DFT results

Q: What does optB88-vdW give for a (010) surface slab of TiSi (titanium monosilicide) (~13 Å thick, outermost Ti replaced by Ta)?
A: The N(E) within ~0.2 eV of EF is 0.700 states/eV per atom.

Q: What does GGA-PBE give for BaCaLi2Zn2 (space group Amm2)?
A: The cell volume per atom is 25.4 A^3/atom.

Task: estimate the GGA-PBE result for the (110) surface plane of Ti-Nb-Ru compound TiNbRu2 (space group P4/mmm) (film 6.5 angstroms in thickness).
Answer: surface energy 2.29 J m⁻²

Q: What does GGA-PBEsol give for a neutral N-on-C antisite in Si2CN4 (space group Aea2) (28-atom cell)?
A: The total spin magnetic moment of the cell is 1 μB and the maximum site-projected spin moment is 0.167 μB.

Q: What does GGA-PBE give for NaYF4 (sodium yttrium fluoride) (space group R-3m)?
A: The calculated largest energy gap near the Fermi level is 6.805 eV and the calculated energy of the lowest unoccupied state relative to the highest occupied state is 6.805 eV.

Task: estimate the PET-OMat-S (machine-learned potential) result for Ga2Al2P3As (space group Pmm2).
Answer: cell volume per atom 21.5 A^3/atom

Task: estimate the r²SCAN result for the neutral point defect Li_i in Cd2HgS2Se (space group Cm) (36 atoms/cell).
Answer: calculated largest energy gap near the Fermi level 0.822 eV and calculated energy of the lowest unoccupied state relative to the highest occupied state 0.000 eV

Task: estimate the GGA-PBE result for the (100) surface of PdAg3 (space group I4/mmm) (4.1 Å film).
Answer: surface energy 1.00 J m⁻²

Q: What does PET-OMAD-S (machine-learned potential) give for InBGa4Al6Sb12 (space group Cm)?
A: The ΔHf is -0.05 eV per atom.

Q: What does GGA-PBEsol give for the (11-20) surface plane of indium gallium sulfide (InGaS3) (space group R3c) (film 6.4 angstroms in thickness)?
A: The average nearest-neighbor distance ⟨dNN⟩ is 2.351 Å, the z_max − z_min of the slab's atomic positions is 5.521 Å and the shortest interatomic contact is 2.248 Å.

Task: estimate the BLYP result for the (11-20) surface of Pb4S2SeTe (space group R3m) (6.6 Å film) (remark: doubtful: it includes the strain energy of another functional's geometry).
Answer: surface energy 0.35 J m⁻²

Q: What does GGA-PBE give for a two-dimensional (2D) nanosheet of ordered W0.5Mo0.5O3 (space group Pmc21) (1L) (remark: doubtful: it includes the strain energy of another functional's geometry)?
A: The cleavage energy Ecl is -0.06 J m⁻².

Task: estimate the MACE-MPA-0 (machine-learned potential) result for the neutral point defect O_i in ZrNbCN (space group P4/mmm) (32-atom cell, μi = μi(pure element)).
Answer: defect formation enthalpy ΔHf 0.61 eV

As measured, CrReO4 (C2/m) has an ordered moment of 1.91 μB (for Cr, 2 K, neutron powder diffraction).
Task: estimate the r²SCAN result for chromium rhenium oxide (CrReO4) (space group P-43m).
Answer: maximum site-projected spin moment 3.239 μB

Q: What does PET-OMat-S (machine-learned potential) give for a two-dimensional (2D) nanosheet of W3TeS5?
A: The largest normal-mode wavenumber at the simulation cell's Brillouin-zone center is 412.3 1/cm.

Task: estimate the r²SCAN result for the neutral point defect V_Ga (site 2 of 3) in ordered In0.25Ga0.75S (space group P3m1) (32 atoms/cell).
Answer: total spin magnetic moment of the cell 0.957 μB and maximum site-projected spin moment 0.090 μB

Task: estimate the GGA-PBEsol result for Al2CTe (11-20) (space group R3m) (film 7.2 angstroms in thickness).
Answer: average nearest-neighbor distance ⟨dNN⟩ 2.092 Å, z_max − z_min of the slab's atomic positions 6.570 Å and shortest interatomic contact 1.860 Å

Q: What does GGA-PBEsol give for the Fe-W-Co-Ni compound Fe3WCo2Ni2 (space group Cmm2)?
A: The magnetic moment per atom is 0.97 μB per atom.

Task: estimate the GGA-PBE result for the (11-20) surface plane of strontium cadmium aluminum silicide (SrCdAlSi2) (space group P3m1) (film 6.5 angstroms in thickness).
Answer: surface energy 0.66 J m⁻²

Q: What does GGA-PBEsol give for Sn2Si4CGe5 (space group P1)?
A: The N(E) within ~0.4 eV of EF is 0.138 states/eV per atom.

Task: estimate the PET-OMat-S+D3(BJ) (machine-learned potential) result for a sheet of 1T-SnSe2 (space group P-3m1) (3 layers).
Answer: cleavage energy Ecl 0.39 J m⁻²

Task: estimate the SevenNet-l3i5 (machine-learned potential) result for ordered InP0.5Sb0.5 (space group R3m).
Answer: elastic modulus C44 17.10 GPa

In the lab, InSb (F-43m) shows a band gap of 0.17 eV (sphalerite, 300 K, direct).
Task: estimate the PBE0 result for indium antimonide-I (remark: doubtful: the run may have ended in a false, metastable or unconverged electronic or spin state).
Answer: calculated largest energy gap near the Fermi level 0.766 eV and calculated energy of the lowest unoccupied state relative to the highest occupied state 0.766 eV

Q: What does GGA-PBE give for Ta substituting for W in ZrWMo2Si4 (space group Pmm2) (1 in 4)?
A: The ΔE_sub is -0.51 eV.

Task: estimate the DFT-LDA result for chalcopyrite copper aluminum disulfide (110) (film 5.7 angstroms in thickness).
Answer: surface energy 0.72 J m⁻²

Q: What does RPBE give for ordered Cd0.5Zn0.5F2 (100) (space group Cmmm) (film 13.9 angstroms in thickness) (remark: doubtful: it includes the strain energy of another functional's geometry)?
A: The surface energy is 0.29 J m⁻².

Q: What does RPBE give for ordered In0.2Ga0.8Sb (11-20) (space group R3m) (film 4.4 angstroms in thickness) (remark: doubtful: it includes the strain energy of another functional's geometry)?
A: The surface energy is 0.25 J m⁻².

Q: What does SevenNet-0 (machine-learned potential) give for the (001) surface plane of yttrium hafnium oxide (Y2HfO5) (space group Cmcm) (film 10.9 angstroms in thickness)?
A: The surface energy is 1.19 J m⁻².

Q: What does r²SCAN give for SnGe2N4 (space group P21/m)?
A: The isotropic aggregate VP is 6.747 km/s, the S-wave velocity of the polycrystalline material is 3.311 km/s and the Debye temperature from elastic constants is 462.6 K.

Task: estimate the MACE-MPA-0+D3(BJ) (machine-learned potential) result for the neutral point defect Hf_i in t-hafnium oxide (48-atom cell, O-rich growth conditions).
Answer: defect formation enthalpy ΔHf 14.24 eV

Task: estimate the DFT-LDA result for a two-dimensional (2D) nanosheet of WSSe (space group R3m) (1L) (remark: doubtful).
Answer: ionisation energy 6.01 eV

Q: What does vdW-DF2 give for the point defect Cl_O (site 1 of 5) in Y2GeSiO7 (space group Cm) (1/21 substitution)?
A: The calculated largest energy gap near the Fermi level is 1.927 eV and the calculated energy of the lowest unoccupied state relative to the highest occupied state is 0.523 eV.